Computed values

At the PBEsol level, LaYTa$_{2}$O$_{8}$ in P2, No. 3 (+0.8% uniaxial strain parallel to [001]) shows a lattice constant a of 5.188 Å, a lattice constant b of 5.537 Å, a lattice constant c of 5.422 Å, a density of 7.711 g/cm³, a mean distance to the nearest neighbour of 1.994 Å and a shortest distance from Y to its first shell of neighbours of 2.292 Å.
According to GFN1-xTB (tight binding), a sheet of Ti2SSe3 (-0.75% uniaxial strain in its plane, at right angles to a shortest lattice vector) has a density of states within about 0.2 eV of the Fermi level of 0.417 states/eV per atom, an energy relative to the unstrained cell of 0.302 meV/atom and a uniaxial stress, positive in tension of -0.261 N/m.
At the PET-OMat-S (machine-learned potential) level, TiPtNi$_{2}$Si$_{4}$ in Pm, No. 6 (-0.75% uniaxial strain parallel to [001]) (remark: doubtful: it relaxed to a cell whose proportions differ from the given one's by over 8%) shows a volume of 13.8 Å³/atom.
According to GFN1-xTB (tight binding), Nb3MoS7Se in P3m1 (+1% biaxial strain in the (0001) plane) has a calculated band gap of 0.00 eV.
According to PBE, LiHV$_{2}$O$_{6}$ in R3, No. 146 has a calculated smallest direct gap of 2.234 eV.
At the r2SCAN+rVV10 level, indium(III) oxide in Pbcn, No. 60 shows a volume of 12.2 Å³/atom. As measured, In2O3 (R-3c) has a volume of 12.61 Å³/atom (diffraction).
According to r2SCAN, a sheet of As6SSe4Te4 has a mean electron mass of 0.13 m_e.
According to HSEsol, an ultrathin sheet of tin monoxide (uniaxial strain of +4.8% parallel to the shortest primitive vector) has a calculated band gap of 3.77 eV.